1. BNiTa in Cmcm: r²SCAN net spin moment 0.0 μB/atom
2. Al2MgO6Si in R3: r2SCAN+rVV10 net spin moment 0.0 μB/atom
3. SrTe2O7 in P212121: r²SCAN net spin moment 0.0 μB/atom
4. Cd3NaO4 in Pm-3m: r²SCAN (remark: the magnetic order is undecided) net spin moment 0.1 μB/atom
5. Mn3Fe3OsN7 in R3: r²SCAN (remark: the magnetic order is undecided) net spin moment 0.1 μB/atom
6. C4Sn3Ta2Ti4 in P63/mmc: r²SCAN net spin moment 0.0 μB/atom
7. Ba3V2O7 in I4/mmm: r2SCAN+U net spin moment 0.0 μB/atom
8. GaGeNaO4 in R3: r²SCAN net spin moment 0.0 μB/atom
9. BaRuO3 in Cmcm: r²SCAN net spin moment 0.0 μB/atom [lab value: BaRuO3 (3C cubic perovskite, Pm-3m): saturation moment per atom 0.16 μB]
10. Ir2SiZn in Fm-3m: r²SCAN net spin moment 0.0 μB/atom
11. Bi2CdO4 in I4/mmm: r²SCAN net spin moment 0.0 μB/atom
12. C6Sc6U in R-3: r2SCANh net spin moment 0.0 μB/atom
13. LuNiB4 in Pbam: r²SCAN net spin moment 0.0 μB/atom
14. AlLi2Pt in F-43m: r²SCAN net spin moment 0.0 μB/atom
15. AgCu2Se2 in P-421m: r²SCAN net spin moment 0.0 μB/atom
16. Al4BaCu9 in R-3m: r²SCAN net spin moment 0.0 μB/atom
17. Ti4Ta2C5 in C2/m: r²SCAN net spin moment 0.0 μB/atom
18. Mg22SnTe24 in Amm2: r²SCAN net spin moment 0.0 μB/atom
19. Hf31RuO64 in Cm: r²SCAN (remark: the magnetic order is undecided) net spin moment 0.0 μB/atom
20. CdGe3O7 in P-1: r²SCAN net spin moment 0.0 μB/atom
21. CsTbTeCl2 in Pnma: r2SCAN+rVV10 (remark: 4f moments left out) net spin moment 0.0 μB/atom
22. Mo2O26W4Y5 in P1: r2SCAN+U net spin moment 0.0 μB/atom
23. Ba7PbCu4Ir4O24 in P2: r2SCAN+U net spin moment 0.0 μB/atom
24. Lu2Zn4HfO4S5 in I-4m2: r²SCAN net spin moment 0.0 μB/atom
25. Li5Te2Br in Imm2: r²SCAN net spin moment 0.0 μB/atom
26. Dy5Ga2Ir2Lu3 in F-43m: r²SCAN (remark: 4f moments left out) net spin moment 0.0 μB/atom
27. Pt3Si in Cmcm: r²SCAN net spin moment 0.0 μB/atom
28. AsOSmZn in R-3m: HSE (remark: 4f moments left out) net spin moment 0.0 μB/atom
29. Ba2GaNbO6 in Fm-3m: HSE net spin moment 0.0 μB/atom
30. Ag2HfO9Si3 in P63/m: HSE net spin moment 0.0 μB/atom
31. HfMgSc2Se6 in R3: r²SCAN net spin moment 0.0 μB/atom
32. GaLiS3SiTe in P1: r²SCAN net spin moment 0.0 μB/atom